As measured, BaSbO2Cl (Cmcm) has a volume of 20.63 Å³/atom (diffraction).
Q: What does r2SCAN+rVV10 give for orthorhombic BaSbO2Cl (Cmcm)?
A: The volume is 21 A^3/atom.

Q: What does DFT-r2SCAN give for tetragonal Ca2Mg2In (I4/mmm)?
A: The volume is 28 A^3/atom.